Simulation summary

ruthenium aluminide (RuAl) (No. 10) by HSE06 -> volume 13.6 Å³/atom; vs experimental value: RuAl (Pm-3m): volume = 13.39 Å³/atom (diffraction)
HfSiC2 (No. 26), -2.4% (001) biaxial strain by BLYP -> volume 13.2 Å³/atom
Ta6GeSi2 (No. 189) by PBEsol -> volume 16.2 Å³/atom
Cu7In (No. 225) by vdW-DF-C09 -> volume 12.6 Å³/atom
In2B5Sb7 (No. 160) by MACE-MPA-0 (machine-learned potential) -> volume 22.5 Å³/atom
AgHg2GaS4 (I-42m) by BLYP -> volume 26.5 Å³/atom
Pb3SnSeTe3 (P4/mmm), +2% biaxial strain in the (001) plane by GFN1-xTB (tight binding) -> volume 29.1 Å³/atom
NaSrAs (F-43m) by LDA -> volume 29.2 Å³/atom; vs experimental value: NaSrAs (P-62m): volume = 27.04 Å³/atom (diffraction)
ZrAuIn2 (No. 123) by rev-vdW-DF2 -> volume 20.8 Å³/atom
Ca2CuN2 (No. 139) by PET-MAD-S 1.6 (machine-learned potential) -> volume 15.4 Å³/atom
PdGaAl (No. 216) by PBEsol -> volume 17.0 Å³/atom
RbAgAu2Se2 (C2/m) by optB88-vdW -> volume 29.4 Å³/atom
Ta2WMoC4 (No. 156) by PBEsol -> volume 10.8 Å³/atom
LuSi2NbO8 (No. 119) by LDA -> volume 10.7 Å³/atom
magnesium boron nitride (Mg3BN3) (No. 123), uniaxially strained by +1.2% along [001] by LDA -> volume 10.4 Å³/atom; vs experimental value: unstrained Mg3BN3 (P63/mmc): volume = 12.46 Å³/atom (diffraction)
Mg3CdO4 (No. 47), uniaxially strained by +1.5% along [100] by PBEsol+D3 -> volume 10.5 Å³/atom
InAu2Sb (Pm) by rMS-RPBEl -> volume 21.7 Å³/atom
InAlN2 (No. 160), -0.8% (10-10) biaxial strain by PET-OMat-S (machine-learned potential) -> volume 13.1 Å³/atom
Mg2Zn3O5 (No. 119), -2% (001) biaxial strain by PET-OMat-S+D3(BJ) (machine-learned potential) -> volume 11.9 Å³/atom
Pd5SnSe2 (No. 139) by rVV10 -> volume 19.0 Å³/atom
V2GaC (No. 160) by r2SCAN+SOC -> volume 11.7 Å³/atom
InYO2 (No. 194) by HSE06 -> volume 16.6 Å³/atom
SnPtO4 (No. 65) by optB86b-vdW -> volume 11.7 Å³/atom
HfIrCu (No. 63), +1.6% (010) biaxial strain by vdW-DF3-opt1 -> volume 16.1 Å³/atom
Cu4Sn (No. 87) by HSE06 -> volume 13.9 Å³/atom
NbRuIrCu (No. 47) by r2SCAN -> volume 14.2 Å³/atom
ZrOHI (No. 166), pressurized to 2 GPa by r2SCAN+D3(BJ) -> volume 15.3 Å³/atom
Al3NPAs (P3m1), at 16 GPa by MACE-MPA-0 (machine-learned potential) -> volume 15.5 Å³/atom
Sc4Al3GaO12 (No. 2) by B3LYP -> volume 9.7 Å³/atom
alpha-bismuth telluride by rVV10 -> volume 36.1 Å³/atom; vs experimental value: volume = 33.87 Å³/atom (diffraction)
CaAs2 (No. 11) by LDA -> volume 21.2 Å³/atom
MnPtCu2 (No. 139), uniaxially strained by +3% along [110] by PBEsol -> volume 12.9 Å³/atom